Compound, Symmetry, System, Theory, Computed band-gap energy [eV], expt.
Ag2FeCuP2O8, P-4, +1.5% uniaxial strain along [001], r2SCAN+rVV10, 0.00, -
AgAuCu3In, "P3m1, no. 156", -, r2SCAN+D3(BJ)-ATM+SOC, 0.00, -
Rb2AgCl, "Cmcm, no. 63", in the Cs2AgCl lattice, HSE06, 0.00, -
Ag4Mg5Tl, "P4/mmm, no. 123", -, vdW-DF3-opt2, 0.00, -
CuAu-type copper gallium sulfide, -, -, HSE06, 1.78, "CuGaS2 (I-42d): band gap = 2.35 eV (powder, 295 K, diffuse reflectance)"
NbSe2Cl2, -, "ultrathin sheet, uniaxially strained in-plane by +1%, normal to a shortest lattice vector", HSE12, 2.44, -
Al5AgSeS7, "R3m, no. 160", -, GGA-PBEsol, 1.34, -
AgCl3, "R-3m, no. 166", -, r²SCAN, 0.87, -
LiAg2SbSe4, "I-4, no. 82", -, HSE06, 1.17, -
HfNi4Zn2Ge, "P4/mmm, no. 123", -, r²SCAN, 0.00, -
WRu2Co, "Pmm2, no. 25", -, r²SCAN, 0.00, -
Fe7Co5PtNi, "P4mm, no. 99", P = 20 GPa, r²SCAN, 0.00, -
La2Y3PdPt, P-1, "+1.5% biaxial strain in the (001) plane, other dimensions held", vdW-DF-cx, 0.00, -
Rb2CaHgF6, "Fm-3m, no. 225", -, r²SCAN, 3.91, -
Ni3B2, "Immm, no. 71", -, MS-PBEl, 0.00, -
C8H10N2O6, "P1, no. 1", -1.2% [100] uniaxial strain, rVV10, 2.67, -